At the DFT-r2SCAN level, Pt<sub>2</sub>CoRh (space group C2/m, No. 12) shows a magnetic moment of 0.9 Bohr magnetons per atom. According to rev-vdW-DF2+U, MnK<sub>2</sub>F<sub>4</sub> (space group I4/mmm, No. 139) has a magnetic moment of 0.0 Bohr magnetons per atom. According to DFT (LDA), CuSc<sub>2</sub>S<sub>3</sub>Se (space group P-6m2, No. 187) (uniaxial strain ε = -1.5% along [11-20]) has a magnetic moment of 0.0 Bohr magnetons per atom. According to DFT-PBE, La2Mn2O3Se2 (space group I4/mmm) (spins alternating (101) planes) has a magnetic moment of 0.0 Bohr magnetons per atom. According to DFT-HSE06, Sr2MnO4 (space group I4/mmm) has a magnetic moment of 0.0 Bohr magnetons per atom. At the DFT-PBE level, Ni<sub>3</sub>Co<sub>3</sub>FePt (space group P4mm, No. 99) (-0.5% biaxial strain parallel to (001)) shows a magnetic moment of 1.3 Bohr magnetons per atom. At the DFT-PBE level, Pt3Fe (space group P4/mmm) (+3.6% biaxial strain in the (001) plane, other dimensions held) shows a magnetic moment of 0.0 Bohr magnetons per atom. When unstrained Pt3Fe (disordered, Fm-3m) is measured, the saturation moment per atom is 1 μB (disordered by plastic deformation, 24.9 at.% Fe). According to DFT-HSE06, ordered MnPS<sub>1.5</sub>Se<sub>1.5</sub> (space group R3, No. 146) ((0001) biaxial strain, ε<sub>∥</sub> = +1%, ε<sub>⊥</sub> = 0) has a magnetic moment of 0.0 Bohr magnetons per atom. At the DFT-PBE level, Fe2CoCu (space group P2/m) (+3.6% biaxial strain in the (001) plane) shows a magnetic moment of 1.7 Bohr magnetons per atom. At the PBE+U level, GaMnS<sub>2</sub>I (space group P2/m, No. 10) shows a magnetic moment of 0.0 Bohr magnetons per atom. According to DFT (LDA), TiW2NbCo8 (space group R3m) has a magnetic moment of 0.0 Bohr magnetons per atom. According to DFT-PBEsol, RuFeCTe (space group Pmn21) has a magnetic moment of 0.0 Bohr magnetons per atom. According to WC, hcp Ni (space group P6<sub>3</sub>/mmc, No. 194) has a magnetic moment of 0.6 Bohr magnetons per atom. Measurements on Ni (Fm-3m) find a saturation moment per atom of 0.606 μB (extrapolated to 0 K). At the r2SCAN+rVV10 level, Ni<sub>6</sub>FeMn (space group Cmmm, No. 65) (+3% biaxial strain parallel to (001)) shows a magnetic moment of 1.4 Bohr magnetons per atom. At the optB88-vdW level, VMoSe<sub>4</sub> (space group P-6m2, No. 187) shows a magnetic moment of 0.1 Bohr magnetons per atom. According to PBE+U, NiAgY<sub>4</sub>O<sub>8</sub> (space group Cmmm, No. 65) has a magnetic moment of 0.1 Bohr magnetons per atom. At the LDA (VWN) level, Au<sub>2</sub>PtMn<sub>3</sub>Sb<sub>3</sub> (space group P3m1, No. 156) shows a magnetic moment of 1.5 Bohr magnetons per atom. According to rVV10, FeVP<sub>2</sub>S<sub>6</sub> (space group C2, No. 5) (+1% biaxial strain parallel to (001)) has a magnetic moment of 0.1 Bohr magnetons per atom. At the DFT-PBE level, trirutile-type Ta<sub>2</sub>NiO<sub>6</sub> shows a magnetic moment of 0.2 Bohr magnetons per atom. According to DFT-PBEsol, CoNi3 (space group R-3m) has a magnetic moment of 0.9 Bohr magnetons per atom. When CoNi3 (alloy, Fm-3m) is measured, the saturation moment per atom is 0.9625 μB (magnetic induction). According to PW91, a 2D sheet of FeCa<sub>2</sub>O<sub>3</sub>Cl (biaxial in-plane strain ε = -2%) has a magnetic moment of 0.6 Bohr magnetons per atom. According to DFT-PBE, Fe2GaO4 (space group Imma) (+1.2% biaxial strain in the (001) plane) has a magnetic moment of 0.1 Bohr magnetons per atom. In the lab, unstrained Fe2GaO4 (spinel, Fd-3m) shows a saturation moment per atom of 0.679 μB (quenched). At the DFT-PBEsol level, BaMnPAs (space group I4/mmm) (-0.8% biaxial strain in the (110) plane) shows a magnetic moment of 0.0 Bohr magnetons per atom. At the RPBE level, Mn<sub>2</sub>P<sub>2</sub>O<sub>7</sub> (space group P2<sub>1</sub>/c, No. 14) (remark: not the ground state) shows a magnetic moment of 0.9 Bohr magnetons per atom.